Calculated properties

1. cubic OsSr2H6 [Fm-3m, No. 225], neutral Os self-interstitial, 72-atom simulation cell: r2SCAN total spin moment per cell 2 μB
2. Cd3HgSeTe3 [Cm]: PET-OMAD-S (machine-learned potential) (remark: without LO-TO splitting) highest phonon wavenumber at q = 0 (without LO–TO splitting) 178 1/cm
3. Mg4VO5 [I4/m], (001) surface, 6.4 Å film: r2SCAN (remark: not the ground state) electron affinity (EA) 1.53 eV
4. Y4AsSe3 [Cmmm], neutral Se interstitial, 32-atom cell, from the pure elements: r2SCAN formation enthalpy 1.50 eV
5. tetragonal Os2YSi2 [I4/mmm, No. 139], (100) facet, film thickness 4.1 Å: LDA work function 4.68 eV
6. rhombohedral Ta2BaAs2O11 [R-3m, No. 166], Ge atom occupying an As lattice site, dopant: Ge, 12.5%: sX-LDA (remark: doubtful) calculated maximum gap around the Fermi energy 2.232 eV, calculated E_LUMO − E_HOMO 2.232 eV
7. orthorhombic AgK3H4 [Imm2, No. 44]: PBEsol volume per atom 19.1 Å^3/atom
8. Sc3Zr [P4/mmm], (110) surface, 9.0 Å film: r2SCAN+SOC near-Fermi-level density of states (DOS, window half-width ≈ 0.2 eV) 1.817 states/eV per atom
9. trigonal Ag3Co5 [P3m1, No. 156], Au atom occupying an Ag lattice site (site 2 of 3), dopant: Au, 16.7%: r2SCAN unit-cell edge length a 2.663 Å, cell length c 17.53 Å, average distance from the impurity site to the 12 nearest atoms 2.790 Å, change in cell volume per atom 0.534 %
10. orthorhombic NiPt6Mn2 [Fmmm, No. 69], (001) facet, film thickness 11.6 Å: PET-OMat-S (machine-learned potential) (remark: not the ground state) surface energy γ 1.94 J m-2
11. rhombohedral ordered In0.6Al0.4P0.6Sb0.4 [R3m, No. 160], (11-20) facet, film thickness 8.4 Å: HSE06 electron affinity (EA) 3.76 eV
12. tetragonal ZnAu4PdMg2 [P4/mmm, No. 123], neutral Zn-on-Mg antisite defect (next to 8 Au and 4 Zn), 32-atom supercell, referenced to the pure elements: MACE-MPA-0 (machine-learned potential) formation enthalpy 0.80 eV
13. GeSiO4 [Cmmm], (010) surface, 9.2 Å film: evGW0@r2SCAN calculated smallest valence-to-conduction band gap at the same k-point 5.904 eV
14. InGaAlTe4 [I-4]: LDA volume per atom 31.0 Å^3/atom
15. VSe2 [R3m]: r2SCAN+D3(BJ) calculated energy gap 0.25 eV
16. InGaAl2P4 [Pmm2], neutral Al interstitial, 64-atom cell: MS1 calculated maximum gap around the Fermi energy 1.565 eV, calculated E_LUMO − E_HOMO 0.000 eV
17. V2Pd2C [R-3m]: HSE06 near-Fermi-level density of states (DOS, window half-width ≈ 0.4 eV) 0.654 states/eV per atom
18. HfTiSi4 [F222], (110) surface, 6.3 Å film: PBEsol surface energy γ 2.37 J m-2
19. VIr [C2/m]: SevenNet-0 (machine-learned potential) volume per atom 14.0 Å^3/atom; vs observed: VIr (P4/mmm): volume = 13.79 Å³/atom (diffraction)
20. tetragonal Sn12LaCa3 [P4/mmm, No. 123], neutral Sn-on-Ca antisite defect (site 2 of 2), 32-atom simulation cell: r2SCAN average displacement of first-nearest-neighbor atoms away from the defect site -0.038 Å, largest atomic shift in the host crystal 0.106 Å
21. tetragonal Al2BP2As [I-4m2, No. 119], (100) facet, film thickness 9.1 Å: optB86b-vdW (remark: doubtful: it includes the strain energy of another functional's geometry) surface energy γ 0.95 J m-2
22. tetragonal MnBaP [P4/nmm, No. 129], (100) facet, film thickness 5.7 Å: PBEsol near-Fermi-level density of states (DOS, window half-width ≈ 0.2 eV) 0.940 states/eV per atom, degree of spin polarisation around E_F -27.02 %, highest spin magnetic moment among all atomic sites 2.296 μB
23. orthorhombic ordered V3W0.5Mo0.5 [Amm2, No. 38], neutral vacant Mo site, 32-atom simulation cell: r2SCAN near-Fermi-level density of states (DOS, window half-width ≈ 0.4 eV) 1.289 states/eV per atom
24. CoPt3Ni4 [P4/mmm]: v2-sregTM near-Fermi-level density of states (DOS, window half-width ≈ 0.4 eV) 1.204 states/eV per atom, degree of spin polarisation around E_F -53.74 %, highest spin magnetic moment among all atomic sites 1.903 μB